DFT results

[MEAM (force field)] α-Ti [P63/mmc], -2.4% biaxial strain in the (0001) plane: energy relative to the unstrained cell = 13.18 meV/atom, mean in-plane stress, positive in tension = -5.247 GPa
[GGA-PBEsol] YGa2 [P6/mmm], (11-20)-plane biaxial strain: -2.25%: mean Fermi velocity = 6.119 10⁵ m/s, Drude plasma energy (mean over directions) = 4.928 eV, resistivity times mean free path, ρλ (mean over directions) = 14.05 10⁻¹⁶ Ω m², energy relative to the unstrained cell = 10.97 meV/atom, mean in-plane stress, positive in tension = -3.956 GPa
[PET-OMAD-S (machine-learned potential)] VWSi4 [P4/mmm]: formation energy = -0.49 eV/atom
[r²SCAN] WSiN2 [P3m1]: density = 9.592 g/cm³, mean distance to the nearest neighbour = 1.816 Å, lattice constant a = 2.877 Å, lattice constant c = 5.793 Å, mean distance from the Si site to its 4 nearest neighbours = 1.741 Å
[PET-OMat-S (machine-learned potential)] NbWCo6 [P-6m2]: volume = 11.8 Å³/atom
[r²SCAN] AuCuSn2 [P-3m1]: elastic Debye temperature = 218.3 K
[PBEsol on HSE06 bands + spin-orbit coupling] ScGaAl2N4 [P-42m], +1.2% biaxial strain in the (001) plane: electron mobility at 300 K (mean over directions) = 671.3 cm²/(V s), electron mobility at 300 K (in the strained plane, on average) = 635.7 cm²/(V s), electron mobility at 300 K (normal to the strained plane) = 742.5 cm²/(V s)
[GGA-PBEsol] TaN [P-62m], +1.5% shear strain between [11-20] and [1-100]: resistivity at 300 K = 10.8 μΩ cm [experimental value: unstrained TaN (ε, P-62m): resistivity = 128 μΩ cm]
[HSE] wurtzite AlN [P63mc], +2% biaxial strain in the (0001) plane: calculated band gap = 5.05 eV [experimental value: unstrained AlN (2H, P63mc): band gap = 6.2 eV (300 K)]
[PET-OMAD-S (machine-learned potential)] GaAlPSb [P3m1]: volume = 24.1 Å³/atom
[GLLB-SC] hexagonal ZnS, (0001)-plane biaxial strain: +3%, cell clamped out of plane: hole mass (harmonic mean over directions) = 0.457 m_e [experimental value: unstrained ZnS (P63mc): hole mass = 1.4 m_e (along c, top)]
[PET-MAD-S 1.6+D3(BJ) (machine-learned potential)] GaBP2 [R3m], +3% biaxial strain in the (0001) plane: energy relative to the unstrained cell = 20.12 meV/atom, mean in-plane stress, positive in tension = 6.614 GPa
[GGA-PBEsol] TiNb3 [P4/mmm]: density = 7.874 g/cm³, mean distance to the nearest neighbour = 2.812 Å, lattice constant a = 3.258 Å, lattice constant c = 6.487 Å, mean distance from the Nb site to its 8 nearest neighbours = 2.814 Å
[WC] bcc Mo, +1.5% shear, axes [001] and [110]: density of states within about 0.2 eV of the Fermi level = 0.625 states/eV per atom, mean Fermi velocity = 7.918 10⁵ m/s, Drude plasma energy (mean over directions) = 8.755 eV, resistivity times mean free path, ρλ (mean over directions) = 5.936 10⁻¹⁶ Ω m², shear stress = 1.714 GPa [experimental value: Mo (Im-3m): product of resistivity and mean free path = 6.2 10⁻¹⁶ Ω m² (film, 295 K, by Fuchs' model, Fuchs-Sondheimer fit of resistivity against thickness); unstrained Mo (Im-3m): plasma energy = 7.5 eV]
[GGA-PBEsol] Ba [Im-3m], under uniaxial strain of +2.4% in the [111] direction, other dimensions fixed: resistivity at 300 K = 30.9 μΩ cm [experimental value: unstrained Ba (bcc, Im-3m): resistivity = 36 μΩ cm (273 K)]
[LDA (VWN)] GaAl2N3 [I-4m2]: calculated smallest direct gap = 3.237 eV [experimental value: GaAl2N3 (alloy, P63mc): band gap = 4.87 eV (film, optical transmittance and reflectance)]
[GW (G0W0 from PBEsol)] BeS [F-43m], keeping the BeSe lattice: calculated smallest direct gap = 5.936 eV
[PET-OMAD-S (machine-learned potential)] L12 ScAl3 [Pm-3m]: volume = 16.9 Å³/atom
[GGA-PBEsol] SrIr2 [Fd-3m], (001)-plane biaxial strain: +3%: volume = 19.1 Å³/atom
[r²SCAN] RuCuAl2 [P4/mmm]: elastic Debye temperature = 527.1 K
[GW (G0W0 from PBE)] cubic diamond (C), pressurized to 8 GPa: calculated smallest direct gap = 7.433 eV [experimental value: C (diamond, Fd-3m) at ambient pressure: smallest direct gap = 7.3 eV (Γ25'v to Γ15c)]
[GGA-PBEsol] gamma-MgAgSb, pressurized to 3 GPa: elastic constant C44 = 38.10 GPa, Poisson's ratio (Hill average) = 0.363, longitudinal speed of sound in a polycrystal = 4.199 km/s, transverse speed of sound in a polycrystal = 1.950 km/s, elastic Debye temperature = 234.4 K [experimental value: MgAgSb (I-4c2) at ambient pressure: transverse speed of sound = 1.715 km/s; MgAgSb (phase not stated) at ambient pressure: longitudinal speed of sound = 3708 m/s (polycrystal)]
[GGA-PBEsol] hcp Y [P63/mmc]: density of states within about 0.2 eV of the Fermi level = 1.948 states/eV per atom, mean Fermi velocity = 2.588 10⁵ m/s, shear modulus (Hill average) = 26.68 GPa, Young's modulus (Hill average) = 66.18 GPa, elastic constant C11 = 77.17 GPa, elastic constant C12 = 23.93 GPa [experimental value: shear modulus = 25.5 GPa (α), Young's modulus = 63.6 GPa (hcp), C11 = 77.9 GPa, C12 = 28.5 GPa (single crystal, 300 K)]
[PET-OMat-S (machine-learned potential)] CaCu5-type YCu5: volume = 14.9 Å³/atom [experimental value: volume = 14.81 Å³/atom (diffraction)]